Task: estimate the DFT-PBEsol result for substitutional P on the C site (site 2 of 4) in SnSi5C6 (space group R3, No. 146) (site fraction 1/24).
Answer: theoretical widest gap near the Fermi level 2.089 eV and theoretical gap between filled and empty levels 0.000 eV

Experiment gives SrAl4O7 (C2/c) an optical gap of 5.11 eV (powder, doped with 15% Dy3+, combustion synthesis, UV absorption).
Q: What does DFT-HSE06 give for substitutional Ba on the Sr site in SrAl4O7 (space group C2/c, No. 15) (site fraction 1/4)?
A: The theoretical widest gap near the Fermi level is 5.501 eV and the theoretical gap between filled and empty levels is 5.501 eV.

Q: What does DD-r2SCANH give for substitutional La on the Sr site in Cs2SrMgBr6 (space group Fm-3m, No. 225) (14.3% La substitution)?
A: The theoretical widest gap near the Fermi level is 4.867 eV, the theoretical gap between filled and empty levels is 2.149 eV, the net spin moment of the cell is 1 μB and the largest spin moment on one atom is 0.498 μB.

Task: estimate the DFT-HSE06 result for substitutional Ga on the Ge site in Ag2CdGeSe3Te (space group Cm, No. 8) (site fraction 1/4).
Answer: theoretical widest gap near the Fermi level 0.642 eV and theoretical gap between filled and empty levels 0.000 eV

Q: What does r2SCAN+rVV10 give for substitutional S on the N site (site 2 of 3) in Ca2MoN3 (space group P-1, No. 2) (site fraction 1/18)?
A: The theoretical widest gap near the Fermi level is 0.882 eV and the theoretical gap between filled and empty levels is 0.000 eV.

Experimentally, undoped ZrO2 (tetragonal, P42/nmc) has a band gap of 5.8 eV.
Q: What does SCAN+rVV10 give for substitutional Ag on the Zr site in tetragonal ZrO2 (12.5% Ag substitution)?
A: The theoretical widest gap near the Fermi level is 3.167 eV and the theoretical gap between filled and empty levels is 0.446 eV.

When undoped GeO2 (rutile, P42/mnm) is measured, the band gap is 4.68 eV.
Q: What does HISS give for substitutional Ag on the Ge site in α-cristobalite GeO2 (site fraction 1/8)?
A: The theoretical widest gap near the Fermi level is 2.430 eV, the theoretical gap between filled and empty levels is 1.058 eV, the net spin moment of the cell is 1 μB and the largest spin moment on one atom is 0.385 μB.

Task: estimate the DFT-HSE06 result for a neutral Al antisite on the Ga site in BeGaAlTe4 (space group I-4, No. 82) (35-atom supercell).
Answer: theoretical widest gap near the Fermi level 1.860 eV and theoretical gap between filled and empty levels 1.860 eV

Task: estimate the HSEsol result for a neutral Ti vacancy (4-fold site) in Ti3SiO8 (space group Cm) (36-atom cell).
Answer: theoretical widest gap near the Fermi level 2.325 eV, theoretical gap between filled and empty levels 1.599 eV, net spin moment of the cell 4 μB and largest spin moment on one atom 1.348 μB

Experiment gives undoped Ba2WO5 (Pnma) a band gap of 3.9 eV (powder, UV-vis diffuse reflectance).
Task: estimate the DFT-HSE06 result for substitutional Cs on the Ba site (site 1 of 2) in Ba2WO5 (space group Pnma, No. 62) (site fraction 1/8).
Answer: theoretical widest gap near the Fermi level 3.163 eV, theoretical gap between filled and empty levels 0.729 eV, net spin moment of the cell 1 μB and largest spin moment on one atom 0.291 μB

Task: estimate the r2SCANh+SOC result for Sn3Pt2S8Se2 (space group P3m1, No. 156).
Answer: theoretical widest gap near the Fermi level 1.080 eV and theoretical gap between filled and empty levels 1.080 eV

Q: What does PBE0 give for substitutional P on the C site in BaCF (space group C2/m, No. 12) (site fraction 1/8)?
A: The theoretical widest gap near the Fermi level is 2.380 eV, the theoretical gap between filled and empty levels is 1.490 eV, the net spin moment of the cell is 1 μB and the largest spin moment on one atom is 0.226 μB.